[r2SCAN shifted to the HSE06 gap] orthorhombic YVRh2Sb2 (No. 31): calculated excess of the optical onset over the energy gap = 0.51 eV, direct absorption edge (α = 10 μm⁻¹) = 1.72 eV, direct absorption coefficient at 589 nm = 41 per μm, ideal solar cell efficiency η (thickness L = 0.5 μm, direct absorption) = 19.5 %
[HSE06] monoclinic Rh2Te2BrCl (No. 8): calculated minimum vertical gap between the valence and conduction bands = 1.53 eV, calculated band-gap energy (incl. SOC) = 1.45 eV, calculated spin-orbit-corrected direct band-gap energy = 1.49 eV
[r²SCAN] W4Mn3 (P6/mmm): average interband contribution to Im(ε) in the 800–2500 nm range = 63
[r²SCAN] orthorhombic CaRu2PN (No. 63): N NQCC (absolute value) = 0.717 MHz, highest N NQR frequency = 0.708 MHz
[r²SCAN] tetragonal CaRh4In8 (No. 139): mean net atomic charge of Ca from Bader analysis = 1.39 e, mean net atomic charge of Rh from Bader analysis = -0.82 e, mean net atomic charge of In from Bader analysis = 0.24 e
[r2SCAN+rVV10] monoclinic C4H10Cl2S2Zn (No. 14): C–H nearest-neighbor distance = 1.09 Å, C–S nearest-neighbor distance = 1.80 Å, Zn–Cl nearest-neighbor distance = 2.21 Å
[r2SCAN+rVV10 shifted to the HSE06 gap] C2H5CuO4P (P21/c): direct absorption edge (α = 1 μm⁻¹) = 4.27 eV, calculated excess of the optical onset over the energy gap = 0.06 eV, direct absorption edge (α = 10 μm⁻¹) = 4.84 eV, direct absorption coefficient at 589 nm = 0.00 per μm, ideal solar cell efficiency η (thickness L = 0.5 μm, direct absorption) = 0.0 %
[r²SCAN] orthorhombic ScCo2GaC (No. 63): total magnetic moment per atom = 0.00 μB per atom
[r²SCAN] hexagonal Zr3RhAu2Zn3 (No. 189): Zr 4d contribution to N(EF) in states per eV per Zr atom = 1.07, Rh 4d contribution to N(EF) in states per eV per Rh atom = 0.28, Au 5d contribution to N(EF) in states per eV per Au atom = 0.10, Zn 3d contribution to N(EF) in states per eV per Zn atom = 0.011
[r²SCAN] Sc3Zn2Ga (P4/mmm): calculated band gap Eg = 0.00 eV
[r²SCAN] colquiriite-type LiSrGaF6: Pugh's ratio B/G = 2.18, longitudinal sound velocity vL = 5.10 km s⁻¹, transverse acoustic velocity = 2.72 km s⁻¹, Debye-averaged speed of sound = 3.04 km s⁻¹, Debye temperature = 383 K, minimum lattice thermal conductivity = 1.0 W/mK
[r²SCAN] spinel cadmium thiochromite: CBM effective mass = 0.34 mₑ
[r2SCAN+U] triclinic Na3TiP3O9N (No. 1): density = 2.82 g/cc
[r2SCAN+U] K2Ni3PdF12 (R-3m): formation energy relative to the convex hull = 75 meV per atom, density = 3.63 g/cc
[r²SCAN] orthorhombic TiFe6Ga (No. 65): Ga NQCC (absolute value) = 5.25 MHz, highest Ga NQR frequency = 2.66 MHz
[r2SCAN shifted to the HSE06 gap] rhombohedral RaGeF6 (No. 148): direct absorption edge (α = 1 μm⁻¹) = 8.93 eV, calculated excess of the optical onset over the energy gap = 0.41 eV, direct absorption edge (α = 10 μm⁻¹) = 9.46 eV, direct absorption coefficient at 589 nm = 0.00 per μm, ideal solar cell efficiency η (thickness L = 0.5 μm, direct absorption) = 0.0 %
[r²SCAN] HfZr3Fe4 (P4/mmm): wavelength of the reflectance dip = 460 nm, dip reflectance = 50 %
[r²SCAN] willemite-type zinc orthogermanate: shear modulus = 29.9 GPa, modulus of elasticity = 83.0 GPa, Poisson ratio (ν) = 0.39, density = 4.78 g/cc, bulk modulus under hydrostatic loading = 122 GPa, universal anisotropy index (5G_V/GR + KV/KR − 6) = 0.72; vs expt.: density = 4.82 g/cm³ (hexagonal), bulk modulus = 117.8 GPa (powder, 295 K, synchrotron X-ray diffraction in a diamond anvil cell)
[r²SCAN] hexagonal AlRhO3 (No. 194): Eg (r2SCAN, no SOC) = 2.23 eV
[r2SCAN+rVV10] triclinic C3H5NS2 (No. 2): mean Bader atomic volume of carbon = 8.5 Å3, mean Bader atomic volume of hydrogen = 5.5 Å3, mean Bader atomic volume of nitrogen = 13.2 Å3, mean Bader atomic volume of sulfur = 26.5 Å3
[r²SCAN] hexagonal Hf2GeP (No. 194): average interband contribution to Im(ε) in the 800–2500 nm range = 14
[r²SCAN] orthorhombic Mg2BN2Cl (No. 61): C44 = 51.3 GPa, C55 = 35.3 GPa, C66 = 30.5 GPa
[r²SCAN] tetragonal Ho4Co3Ga16 (No. 123): imaginary part of the interband dielectric function at 3 eV = 24, imaginary part of the interband dielectric function at 5 eV = 8.7
[r²SCAN] hexagonal BaMg2Pt3 (No. 191): Mg NQCC (absolute value) = 12.2 MHz, highest Mg NQR frequency = 3.67 MHz
[r2SCAN+U] monoclinic Na5NpO4 (No. 12): Np–O nearest-neighbor distance = 2.18 Å, Na–O nearest-neighbor distance = 2.31 Å
[r²SCAN] orthorhombic Ca3Ti2O7 (No. 63): effective mass of holes in the b direction = 3.3 mₑ, effective mass of holes in the c direction = 5.9 mₑ, mh* along a = 16 mₑ
[HSE06] monoclinic Ti3NSe3 (No. 11): calculated band gap Eg = 0.00 eV
[r²SCAN] monoclinic Pd2ZnAl6 (No. 12): electron occupation of the 4d subshell per palladium atom = 9.3, occupied Pd 4d band center relative to the Fermi level = -4.29 eV, electron occupation of the 3d subshell per zinc atom = 9.9, occupied Zn 3d band center relative to the Fermi level = -8.06 eV, electron occupation of the 3p subshell per aluminum atom = 2.3, occupied Al 3p band center relative to the Fermi level = -4.56 eV
[r²SCAN] hexagonal AcPt3Zn2 (No. 191): unscreened plasma energy of the conduction electrons = 4.92 eV, smallest eigenvalue of the unscreened plasma frequency tensor = 3.67 eV, lowest plasmon excitation energy = 13.41 eV, LSPR quality factor −ε′/ε″ (λ = 633 nm) = 0.19, solar absorptance at zero transmittance = 37 %, T_lum (film thickness 10 nm) = 26 %
[r2SCAN+SOC] tetragonal Co2Pd (No. 139): MAE density = 2.69 MJ/m³, magnetocrystalline energy = 0.32 meV per magnetic atom, μ₀H_a = 5.2 T, hardness parameter κ = 1.42, upper bound on (BH)_max = 334 kJ/m³, spin-only magnetisation = 1.30 T
[r²SCAN] orthorhombic FeRhIrPt (No. 47): Vzz(Fe) = -1.00 ×10²¹ V/m², electric field gradient asymmetry η at the iron nucleus = 0.89, Vzz(Rh) = -1.94 ×10²¹ V/m², electric field gradient asymmetry η at the rhodium nucleus = 0.16
[r²SCAN] orthorhombic V3SnC (No. 63): electron occupation of the 3d subshell per vanadium atom = 3.9, occupied V 3d band center relative to the Fermi level = -2.09 eV, electron occupation of the 5s subshell per tin atom = 1.4, occupied Sn 5s band center relative to the Fermi level = -8.31 eV, electron occupation of the 5p subshell per tin atom = 3.1, occupied Sn 5p band center relative to the Fermi level = -3.39 eV